Simulation summary

| Formula | Symmetry | System | experiment | Theory | Result |
|---|---|---|---|---|---|
| Ca3Al2Si3O12 | Ia-3d | - | shear modulus = 104 GPa (garnet, 298 K), Poisson's ratio = 0.24 (grossular, isotropic mean value for mineral), C11 = 321.7 GPa (grossular, garnet, single crystal, 298 K, 99 mol% grossular), C12 = 91.2 GPa (grossular, garnet, single crystal, 298 K, 99 mol% grossular) | SCAN | effective isotropic shear modulus μ 109 GPa; isotropic Young's modulus 271 GPa; isotropic Poisson's ratio 0.241; elastic stiffness constant C11 332 GPa; elastic stiffness constant C12 95.6 GPa; elastic stiffness constant C13 95.6 GPa |
| fluorite-type AuGa2 | - | - | - | DFT-PBEsol | elastic stiffness constant C33 103 GPa; elastic stiffness constant C44 25.7 GPa; elastic stiffness constant C66 25.7 GPa |
| TiFe | Pm-3m | - | formation enthalpy = -45 kJ/mol, or -0.2332 eV/atom (298 K, solution calorimetry in liquid Al) | rVV10 | formation enthalpy -0.5 eV/atom |
| chalcopyrite silver gallium telluride | - | structure relaxed with r2SCAN+rVV10 | band gap = 1.15 eV | G₀W₀@r²SCAN | calculated electronic band gap 1.4 eV |
| otavite (cadmium carbonate) | R-3c | - | formation enthalpy = -750.6 kJ/mol (otavite, 298 K) | r²SCAN+D3 | formation enthalpy -1.5 eV/atom |
| zinc bromide (ZnBr2) | I41/acd | - | formation enthalpy = -328.7 kJ/mol (298 K) | MS2 | formation enthalpy -0.9 eV/atom |
| Na3VB6O13 | P212121 | - | - | DFT (LDA) | calculated Eg^dir 3.48 eV |
| L21 Ru2TiGe | - | - | - | rVV10 | formation enthalpy -0.6 eV/atom |
| Pd2In3 | P-3m1 | - | a = 4.535, c = 5.512 Å (D5_13) | DFT-PBEsol | unit-cell parameter a 4.522 Å; length of lattice vector c 5.531 Å |
| chalcopyrite AgGaS2 | I-42d | - | shear modulus = 19 GPa, Young's modulus = 52 GPa, Poisson's ratio = 0.37, C11 = 87.9 GPa (tetragonal, single crystal, 298 K), C12 = 58.4 GPa (tetragonal, single crystal, 298 K), C13 = 59.2 GPa (tetragonal, single crystal, 298 K) | DFT-PBEsol | effective isotropic shear modulus μ 21.9 GPa; isotropic Young's modulus 59.7 GPa; isotropic Poisson's ratio 0.363; elastic stiffness constant C11 94.0 GPa; elastic stiffness constant C12 64.8 GPa; elastic stiffness constant C13 62.5 GPa |
| europium diselenide (EuSe2) | I4/mcm | - | saturation moment per atom = 2.333 μB (tetragonal, single crystal, in a saturating field, 2 K, isothermal magnetisation) | optB88-vdW | net magnetization 2.3 μB/atom |